Calculated properties

crystal, space group, system, theory, remark, result, measured
ScHfC2, R-3m, "(10-14) surface, slab: large", "learned potential, on a structure that it relaxed and DFT didn't", -, E_ads(H) from an ML potential on its own relaxed geometry without DFT relaxation -1.35 eV; E_ads(S) from an ML potential on its own relaxed geometry without DFT relaxation -1.86 eV; ΔΔE_ads(H − S) with both relaxation and energies from a machine-learning interatomic potential and no DFT relaxation 0.51 eV, -
triclinic K24Bi7AuCl48, No. 2, -, HSEsol, -, ΔH_f -1.67 eV/atom, -
orthorhombic Ge3AsTe4, No. 44, -, r2SCAN+rVV10, -, ΔH_f 0.03 eV/atom, -
hexagonal Mg2Mo3O8, No. 186, interstitial H atom (H_i), r2SCAN+U, -, E_bind (single H interstitial) 0.09 eV; effective volume of one added hydrogen atom 4.0 Å^3; change in total magnetic moment of the cell on adding one H atom 1 μB, -
orthorhombic BeSiN2, Pna21, (110) surface, r²SCAN, may be polar, specific surface energy 2.73 J/m2, -
orthorhombic MgGaAlSnO6, No. 33, -, r²SCAN, -, bulk elastic modulus 165 GPa, -
cubic K2LiCrF6, No. 225, -, r2SCAN+U, the magnetic order is undecided, highest magnetic moment on any atom 2.40 μB; magnetization 0.00 T; magnetic energy difference ΔE = E_other − E_FM (lowest-energy other order) 0.0 meV per magnetic atom, -
rhombohedral ScTaMnCo3, No. 160, (11-20) slab, r²SCAN, -, specific surface energy 2.35 J/m2, -
Ra2Ga2Se5, Pbca, -, HSE06, -, computed band gap 2.56 eV, -
orthorhombic NbVO5, No. 31, -, r2SCAN+rVV10, -, net spin moment 0.00 μB per atom, -
forsterite (dimagnesium silicate), -, -, r²SCAN, -, V/N 10.3 Å³ per atom, volume 10.34 Å³/atom (diffraction)
Ni31Si12, P321, -, r²SCAN, -, bulk elastic modulus 223 GPa, -
Na3TlLa4Se8, R-3m, -, r²SCAN, -, calculated density 5.07 g/cm³; energy above the lowest-energy combination of other phases 15 meV/atom; energy of cohesion 4.50 eV/atom, -
tetragonal CuMgBeAlS4, No. 82, substitutional Ni impurity at the Cu site (NiCu), "the study of a defect (r2SCAN, along one configuration coordinate)", -, defect Huang-Rhys factor S 5.9; room-temperature linewidth of the acceptor emission band 0.32 eV, -
tetragonal Th3Ta2N7, No. 139, -, r²SCAN, -, V/N 14.0 Å³ per atom, -
orthorhombic Cu2NS4, No. 29, -, r2SCAN+rVV10, -, ΔH_f -0.17 eV/atom, -
Cs4BeGa3Ti3O12(AsO4), P1, -, HSE06, -, V/N 18.1 Å³ per atom, -
monoclinic Sr2CuInO4, No. 14, -, r²SCAN, -, V/N 16.4 Å³ per atom, -
rhombohedral KHf2ZrC2O2, No. 166, -, r²SCAN, -, calculated density 8.38 g/cm³; energy above the lowest-energy combination of other phases 21 meV/atom; energy of cohesion 6.97 eV/atom; DOS(E_F) 0.11 per eV per atom, -
X1-thulium monosilicate, -, -, r²SCAN, 4f moments left out, net spin moment 0.00 μB per atom, -
hexagonal WSi2N4, No. 194, substitutional C impurity at the N site (CN), "the study of a defect (r2SCAN+rVV10, against HSE06's band edges)", -, "energy of formation of the defect with the Fermi energy at the gap centre, in the growth limit that favours it 1.16 eV", -
tetragonal NaLiZnGeO4, No. 82, (110) slab, r2SCAN+rVV10, -, specific surface energy 1.02 J/m2, -
tetragonal Ba8SnO6, No. 139, -, HSE06, -, computed minimum direct energy gap 0.33 eV, -
rhombohedral K2H(CN), No. 160, (10-17) slab, r2SCAN+rVV10, -, specific surface energy 0.29 J/m2, -